{"compound": "CdTlBr₃", "space_group": "Pm-3m", "experimental value": "CdTlBr3 (Pnma): volume 29.86 Å³/atom (diffraction)", "method": "HSEsol", "volume [Å³/atom]": 31.4}
{"compound": "TiZrGe", "space_group": "P4/nmm", "method": "r²SCAN", "largest atomic moment [μB]": 0.76, "magnetisation [T]": 0.19, "size of the spin polarisation at Fermi level [%]": 12, "lead of parallel spins over the best other order [meV per magnetic atom]": 1.4}
{"compound": "Hf₃Ba₂O₈", "space_group": "I-4m2", "method": "r2SCANh", "formation energy [eV/atom]": -3.67}
{"compound": "BeFe₄Si₄", "space_group": "I4mm", "method": "r²SCAN", "computed band gap [eV]": 0.00}
{"compound": "CeVO4", "space_group": "I41/amd", "method": "r2SCAN+U", "formation energy [eV/atom]": -3.20}
{"compound": "Ir₂CoW", "space_group": "Cmcm", "method": "r²SCAN", "density [g/cm³]": 19.03, "energy above competing phases [meV/atom]": 25, "cohesive energy [eV/atom]": 6.99, "states at Fermi level [per eV per atom]": 0.49}
{"compound": "NaClF2", "space_group": "R-3m", "method": "HSE06", "computed least direct gap [eV]": 4.29}
{"compound": "Fe₅B₂P", "space_group": "I4/mcm", "experimental value": "saturation moment per atom 1 μB (tetragonal Cr5B3 type, ceramic, 5 K, SQUID magnetometry)", "method": "r²SCAN", "magnetic moment [μB/atom]": 1.39}
{"compound": "Sn₃Ge₂O₁₀", "space_group": "P2₁/c", "system": "compare: mixture", "method": "RPBE", "volume in RPBE [Å³ per atom]": 11.51, "formation energy in RPBE [eV per atom]": -1.357}
{"compound": "MgGd₃", "space_group": "I4/mmm", "method": "PBE", "density [g/cm³]": 6.75, "energy above competing phases [meV/atom]": 47, "cohesive energy [eV/atom]": 3.14, "states at Fermi level [per eV per atom]": 1.32}
{"compound": "As₅N₂S₈Cl₅", "space_group": "P1", "method": "r2SCAN+D4", "computed band gap [eV]": 1.27}
{"compound": "PtAcYS₃", "space_group": "Cmcm", "method": "HSE06", "computed band gap [eV]": 1.39}